{"formula": "orthorhombic Y2Pt3Ge5", "sg": "Cmc21, no. 36", "xc": "isotropic Eliashberg theory in r²SCAN", "superconducting temperature by isotropic Eliashberg theory [K]": 0.6}
{"formula": "Mo2GaC MAX phase", "sg": "P63/mmc, no. 194", "measured": "superconducting temperature = 4 K (roughly)", "xc": "isotropic Eliashberg theory in r²SCAN", "superconducting temperature by isotropic Eliashberg theory [K]": 9.8}
{"formula": "tetragonal La4Mg", "sg": "I4/m, no. 87", "xc": "isotropic Eliashberg theory in PBEsol", "superconducting temperature by isotropic Eliashberg theory [K]": 7.1}
{"formula": "orthorhombic Zr4CuO2", "sg": "Cmcm, no. 63", "xc": "isotropic Eliashberg theory in r²SCAN", "superconducting temperature by isotropic Eliashberg theory [K]": 1.6}
{"formula": "orthorhombic CaAgIn4", "sg": "Cmcm, no. 63", "xc": "isotropic Eliashberg theory in r²SCAN", "superconducting temperature by isotropic Eliashberg theory [K]": 0.5}
{"formula": "Sc2Zn15Al2", "sg": "R-3m", "xc": "isotropic Eliashberg theory in r²SCAN", "superconducting temperature by isotropic Eliashberg theory [K]": 0.0}
{"formula": "trigonal Pb2Pr4I3", "sg": "P-3m1, no. 164", "xc": "isotropic Eliashberg theory in r²SCAN", "superconducting temperature by isotropic Eliashberg theory [K]": 0.0}
{"formula": "orthorhombic La3HgO2", "sg": "Immm, no. 71", "xc": "isotropic Eliashberg theory in r²SCAN", "superconducting temperature by isotropic Eliashberg theory [K]": 0.9}
{"formula": "rock-salt ScS", "sg": "Fm-3m", "measured": "superconducting temperature = 4.8 K (by specific heat, on a polycrystal)", "xc": "isotropic Eliashberg theory in r²SCAN", "superconducting temperature by isotropic Eliashberg theory [K]": 8.2}
{"formula": "cubic In3S4", "sg": "Fd-3m, no. 227", "xc": "isotropic Eliashberg theory in r²SCAN", "superconducting temperature by isotropic Eliashberg theory [K]": 12.4}
{"formula": "cubic ScZrTcRu", "sg": "F-43m, no. 216", "xc": "isotropic Eliashberg theory in PBEsol", "superconducting temperature by isotropic Eliashberg theory [K]": 2.6}
{"formula": "Nb3B2", "sg": "P4/mbm", "xc": "isotropic Eliashberg theory in r²SCAN", "superconducting temperature by isotropic Eliashberg theory [K]": 0.0}
{"formula": "KCuSn2", "sg": "Cmcm", "xc": "isotropic Eliashberg theory in r²SCAN", "superconducting temperature by isotropic Eliashberg theory [K]": 0.0}
{"formula": "tetragonal KRhAs", "sg": "P4/nmm, no. 129", "xc": "isotropic Eliashberg theory in r²SCAN", "superconducting temperature by isotropic Eliashberg theory [K]": 0.0}
{"formula": "monoclinic Ti3TaN", "sg": "Pm, no. 6", "case": "spin-orbit: if heavy", "xc": "Eliashberg theory (on r²SCAN's linear response, with PBEsol's spin-orbit correction)", "superconducting temperature by isotropic Eliashberg theory [K]": 0.4, "superconducting temperature by anisotropic Eliashberg theory in r2SCAN, with any correction for spin-orbit coupling [K]": 0.5, "electron-phonon coupling λ": 0.41, "logarithmic mean energy of the phonons that couple in r2SCAN, with any correction for spin-orbit coupling [meV]": 19.8, "Sommerfeld coefficient γ in r2SCAN, with any correction for spin-orbit coupling [mJ/(mol K²)]": 9.72, "London penetration depth without defects [nm]": 73}
{"formula": "cubic Pt7Sb", "sg": "Fm-3m, no. 225", "xc": "isotropic Eliashberg theory in PBEsol", "superconducting temperature by isotropic Eliashberg theory [K]": 0.8}
{"formula": "CaTi2N3", "sg": "P-3m1", "xc": "isotropic Eliashberg theory in r²SCAN", "superconducting temperature by isotropic Eliashberg theory [K]": 11.6}
{"formula": "Ho3Rh3Ga8", "sg": "Immm", "xc": "isotropic Eliashberg theory in r²SCAN", "superconducting temperature by isotropic Eliashberg theory [K]": 2.3}
{"formula": "orthorhombic Ti4AlN2", "sg": "Cmcm, no. 63", "xc": "isotropic Eliashberg theory in r²SCAN", "superconducting temperature by isotropic Eliashberg theory [K]": 0.2}
{"formula": "orthorhombic ScTi4N5", "sg": "Immm, no. 71", "xc": "isotropic Eliashberg theory in r²SCAN", "superconducting temperature by isotropic Eliashberg theory [K]": 8.4}
{"formula": "orthorhombic Sc4ZrN5", "sg": "Immm, no. 71", "xc": "isotropic Eliashberg theory in r²SCAN", "superconducting temperature by isotropic Eliashberg theory [K]": 0.0}
{"formula": "tetragonal MgPd2In3", "sg": "P-4m2, no. 115", "case": "spin-orbit: if heavy", "xc": "isotropic Eliashberg theory in r²SCAN", "superconducting temperature by isotropic Eliashberg theory [K]": 0.0}
{"formula": "orthorhombic Sc3SiS2", "sg": "Immm, no. 71", "xc": "isotropic Eliashberg theory in r²SCAN", "superconducting temperature by isotropic Eliashberg theory [K]": 0.0}
{"formula": "tetragonal LaRhGa4Ge2", "sg": "P4/mmm, no. 123", "xc": "isotropic Eliashberg theory in PBEsol", "superconducting temperature by isotropic Eliashberg theory [K]": 1.4}